Simulation summary

At the r²SCAN+D4 level, SiH4 (P21/c) shows an atomic volume of 12.6 Å³/atom.

At the r²SCANh level, SbB$_{2}$O$_{4}$F (P1, triclinic) shows a computed band gap of 4.89 eV.

According to r²SCAN, Mn$_{2}$PrNaSe$_{4}$ (Imma, orthorhombic) has a mass density of 5.21 g cm⁻³ and a formation energy ΔE$_{cp}$ relative to the most competing phases of 77 meV per atom.

According to r²SCAN, NbLi$_{4}$RbO$_{5}$ (P-1, triclinic) has a formation energy ΔE$_{cp}$ relative to the most competing phases of -9 meV per atom.

At the PBE with spin-orbit coupling in second variation level, Fe$_{7}$LaBa (R-3m, rhombohedral) shows a MAE per unit volume K (PBE) of -0.59 MJ/m³, an E$_{MCA}$ per magnetic atom from DFT-PBE of -0.082 meV and a μ$_{orb}$(PBE) of the highest-moment atom of 0.053 μ_B.

According to PET-MAD, by classical dynamics at 300 K, Ni$_{4}$Y$_{4}$Si$_{7}$ (Cmcm, orthorhombic) (temperature: 1600) has a coefficient of linear thermal expansion (CLTE) at 300 K from MD simulations using a universal machine-learning potential of 11.5 ×10⁻⁶ K⁻¹.

At the r²SCAN+U level, OsFePb$_{2}$O$_{6}$ (P-1, triclinic) shows a net magnetization of 0.00 μB per atom.

At the r²SCAN+rVV10 level, AgBi2O2I3 (P4/nmm) (gap: HSE06, wavelength: 589, thickness: 500) shows a computed Kane parameter E$_{p}$ for the transition across the lowest direct bandgap of 0.15 eV.

According to LDA against the same mixture, Al$_{3}$Fe$_{2}$Y$_{3}$O$_{12}$ (Ia-3d, cubic) (compare: mixture) has a LDA energy relative to the mixture of competing phases of 67 meV per atom.

According to r²SCAN+U, SrLaFeTiO6 (F-43m) has a net magnetization of 0.00 μB per atom.

According to r²SCAN, Sc2TiFeIr4B2 (P4/mbm) has a mass density of 12.56 g cm⁻³, a formation energy ΔE$_{cp}$ relative to the most competing phases of -1 meV per atom, an atomization energy per atom of 6.74 eV/atom and a density of states at the Fermi energy of 0.08 per eV per atom.

According to r²SCAN, Lu$_{2}$Sr$_{2}$O$_{5}$ (P2$_{1}$/m, monoclinic) has an atomic volume of 14.8 Å³/atom.

According to r²SCAN, Co$_{4}$Mn$_{2}$GeSi (R-3m, rhombohedral) has a net magnetization of 1.25 μB per atom.

At the r²SCAN level, Pt$_{2}$RhCr (P3$_{1}$21, trigonal) shows a ΔH$_{f}$ of -0.28 eV/atom.

According to r²SCAN, Co$_{3}$NiS$_{4}$ (C2, monoclinic) has a mass density of 4.34 g cm⁻³ and an atomization energy per atom of 4.31 eV/atom.

According to r²SCAN, Cu$_{2}$Sr$_{2}$O$_{5}$ (Pmmm, orthorhombic) has a ΔH$_{f}$ of -1.74 eV/atom.

At the HSE06 level, Li$_{4}$TiO$_{4}$ (lithium orthotitanate) (P-43m, cubic) shows a computed band gap of 6.38 eV.

At the PBE level, MnCrB$_{4}$ (P-6m2, hexagonal) shows a net magnetization of 0.00 μB per atom.

At the r²SCAN level, LuLi$_{3}$Sb$_{2}$ (P-3m1, trigonal) shows a mass density of 5.89 g cm⁻³, a formation energy ΔE$_{cp}$ relative to the most competing phases of -8 meV per atom and an atomization energy per atom of 3.27 eV/atom.

At the r²SCAN+rVV10 level, KMn2PS (I4mm) shows a ΔH$_{f}$ of -0.96 eV/atom.

According to a fit to the RPA's screening (on r²SCAN's bands), MgNaAs (Pnma, orthorhombic) has an inverse range of the dielectric screening of 1.11 Å⁻¹.

According to HSE06, hexagonal Li2O2 (P63/mmc) has a computed band gap of 4.44 eV. Measurements on it find an optical gap of 3.0 eV (powder, 295 K, UV/Vis diffuse reflectance).

According to r²SCAN+rVV10, monocarboaluminate (Ca$_{4}$Al$_{2}$(CO$_{3}$)(OH)$_{12}$·5H$_{2}$O) has an atomic volume of 8.4 Å³/atom. As measured, it has a volume of 8.84 Å³/atom (diffraction).

According to r²SCAN, CuLiS (P4/nmm, tetragonal) has a mass density of 3.95 g cm⁻³ and an atomization energy per atom of 3.62 eV/atom.